DFT results

Crystal & Space group & System & Theory & Cell volume per atom [A^3/atom] & expt. \\
\hline
Pt7 Sb1 & No. 225 & - & rMS-RPBEl & 15.6 & - \\
Al2 La1 Y1 & No. 123 & - & PET-OMat-S (machine-learned potential) & 25.4 & - \\
CrB-type zirconium monosilicide & - & - & AM05 & 17.2 & volume = 17.49 Å³/atom (diffraction) \\
Ir1 Pt3 Rh4 & No. 166 & pressurized to 4.5 GPa & DFT (LDA) & 13.8 & - \\
ordered Ge$_{0.25}$Si$_{0.75}$ & No. 160 & - & PET-OMAD-S (machine-learned potential) & 20.6 & - \\
scheelite-type calcium molybdenum oxide & No. 88 & +2% biaxial strain parallel to (001) & DFT-PBEsol & 13.1 & unstrained CaMoO4 (I41/a): volume = 12.99 Å³/atom (298 K, diffraction) \\
B3 Ru2 & No. 194 & - & SCAN+rVV10 & 9.3 & volume = 9.36 Å³/atom (diffraction) \\
K1 Li1 Mo1 O4 & No. 82 & - & DFT (r2SCAN) & 18.8 & - \\
Ag1 Ir7 & No. 123 & - & DFT (r2SCAN) & 14.6 & - \\
Al1 Bi1 O4 & No. 65 & - & DFT-PBEsol & 11.3 & - \\
Li4AgAu3S4 & C2/m & - & hybrid DFT (HSE06) & 19.4 & - \\
O8 P2 Sr1 V1 & No. 12 & - & PET-OMat-S (machine-learned potential) & 13.3 & - \\
Ag1 Hg2 In1 S4 & No. 121 & - & DFT (r2SCAN) & 25.3 & - \\
Sc2PSe & P4/mmm & - & DFT-PBEsol & 18.8 & - \\
Ag1 Au3 Sc2 & No. 99 & - & hybrid DFT (HSE06) & 18.4 & - \\
Ni2 Si2 Y1 & No. 139 & +2% biaxial strain parallel to (110) & rev-vdW-DF2 & 15.2 & unstrained Ni2 Si2 Y1 (I4/mmm): volume = 14.97 Å³/atom (diffraction) \\